Computed values

Crystal  Symmetry  Method  Atomic volume [Å³ per atom]  expt.
GaFeMnO₄  Imma  r2SCAN+U  11  -
DyCs₂Cl₅  Pnma  r2SCAN+rVV10  33  volume 34.08 Å³/atom (diffraction)
VGa₂O₄  Imma  r2SCAN+U  10  -
TaSc₃O₇  C222₁  r2SCAN meta-GGA  12  -
TiSi2O6  C2/c  r2SCAN meta-GGA  12  -
Li2CuW2O8  P-1  r2SCAN meta-GGA  11  volume 10.64 Å³/atom (diffraction)
manganous carbonate  P2/c  r2SCAN+U  11  MnCO3 (R-3c): volume 10.29 Å³/atom (295 K, diffraction)
BeCu₂SiTe₄  I4̄2m  r2SCAN+rVV10  25  -
TaLaCa₂N₄  Pmn2₁  r2SCAN meta-GGA  18  -
ZnAs  Pbca  r2SCAN meta-GGA  19  volume 19.46 Å³/atom (100 K, diffraction)
Ba2PN3  P-1  r2SCAN meta-GGA  17  -
Sr2ZnSbN  P21/m  r2SCAN+rVV10  25  -